compound  space group  case  functional  remark  result  expt.
CdHg2S2Se  Cmc21  at 3 GPa  B3LYP  -  calculated smallest direct gap 1.209 eV  -
orthorhombic Ga2CrTeO8  Cmmm, No. 65  -  r2SCAN  -  maximum spin magnetic moment on a single atom 2.121 μ_B  -
tetragonal Ta4RhNi intermetallic  I422, No. 97  -  HSE06  -  bulk modulus 239 GPa  -
cubic niobium oxide NbO2  Fm-3m, No. 225  -  MACE-MPA-0 (machine-learned potential)  -  volume 10.8 A^3/atom  NbO2 (I41/a): volume = 11.72 Å³/atom (diffraction)
rhombohedral Ti7Ni6 intermetallic  R-3m, No. 166  -  MEAM (force field)  without LO-TO splitting  highest phonon wavenumber at q = 0 (without LO–TO splitting) 348 cm-1  -
tetragonal rubidium magnesium zinc arsenide RbMg2Zn2As3  P-4m2, No. 115  -  PBE0  -  calculated bandgap energy 2.16 eV  -
monoclinic platinum telluride PtTe2  P21/c, No. 14  -  vdW-DF3-opt2  -  calculated bandgap energy 0.00 eV  PtTe2 (layered 1T, P-3m1): band gap = 0.5 eV (monolayer, scanning tunneling spectroscopy)
HfSnS2Te2  P-3m1  -2% biaxial strain in the (0001) plane  r2SCAN-L  -  mean density of states in a window of roughly ±0.2 eV centred on E_F 0.201 states/eV per atom  -
tetragonal molybdenum germanide Mo5Ge3  I4/mcm, No. 140  +1.5% uniaxial strain along [001]  HISS  -  mean density of states in a window of roughly ±0.4 eV centred on E_F 0.486 states/eV per atom  -
In2Al2Ga2Te5Se  Cm  +3% uniaxial strain along [010]  r2SCAN+D3(BJ)  -  E_strain 5.093 meV/atom; uniaxial stress σ (positive in tension) 1.690 GPa  -
Sc4AsTeSeS  Imma  Imma order with 100% unlike pairs  AM05  doubtful: it includes the strain energy of another functional's geometry  formation energy per atom -1.59 eV per atom  -
MoSi2  P6422  on the lattice of TaSi2  PBEsol+DMFT  -  max. long-lived d moment (PM state) 0.055 μ_B; largest instantaneous d-shell magnetic moment 1.699 μ_B  -
tetragonal TiNi5Cu2 intermetallic  I4/mmm, No. 139  -0.8% biaxial strain in the (001) plane  PBEsol  -  E_strain 0.968 meV/atom; average in-plane stress (tensile positive) -1.587 GPa  -
trigonal Zr3SeTe5  P3m1, No. 156  -  rev-vdW-DF2  -  mean density of states in a window of roughly ±0.2 eV centred on E_F 0.313 states/eV per atom  -
Sc3InAlN5  R3m  -1.5% biaxial strain in the (10-10) plane  r2SCAN  -  c lattice constant 37.79 angstrom; ρ 5.309 g/cc; mean nearest-neighbour distance 2.182 angstrom; shortest center-to-vertex distance in the In coordination polyhedron 2.265 angstrom; maximum distance from In to its first-shell neighbors 2.297 angstrom; lattice strain Δd/d_0 of the (10-10) planes 0.925 %  -
orthorhombic MnOs6Al5 intermetallic  Cmmm, No. 65  on the lattice of MnFe6Al5  PBEsol  -  calculated bandgap energy 0.00 eV  -
cubic CoIr3Ga4 intermetallic  Im-3m, No. 229  -  PBEsol  -  total magnetic moment per atom 0.05 Bohr magnetons per atom  -
tetragonal CoTi3Cu4 intermetallic  P4mm, No. 99  -  PBEsol  -  formation energy per atom -0.06 eV per atom  -
hexagonal cobalt nickel silicide CoNi3Si2  P-6m2, No. 187  -  PET-OMat-S (machine-learned potential)  -  G_H 51.95 GPa; E_VRH 143.9 GPa; c11 316.9 GPa; c12 241.2 GPa; c13 115.1 GPa; c33 325.2 GPa  -
tetragonal Ba2GaO3Br  P4/nmm, No. 129  on the lattice of Ba2InO3Br  HSE06  -  calculated bandgap energy 2.83 eV  -
cubic samarium iridium boride SmIr3B  Pm-3m, No. 221  -  SevenNet-l3i5 (machine-learned potential)  -  polycrystalline longitudinal elastic wave velocity v_l 4.196 km s⁻¹; S-wave velocity of the polycrystalline material 1.904 km s⁻¹; θ_D from the mean sound velocity 255.6 K  -
hexagonal magnesium niobium oxide Mg4Nb2O9  P63/m, No. 176  -  PBEsol  -  formation energy per atom -2.77 eV per atom  Mg4Nb2O9 (P-3c1): formation enthalpy = -4424 kJ/mol (powder, DSC heat of reaction of MgO with Nb2O5)
SrGe3Te4  Pm  on the lattice of BaGe3Te4  HSE06  -  calculated bandgap energy 0.91 eV  -
ZrV2WN2  Pmma  -  HSE12s  -  mean density of states in a window of roughly ±0.4 eV centred on E_F 0.368 states/eV per atom  -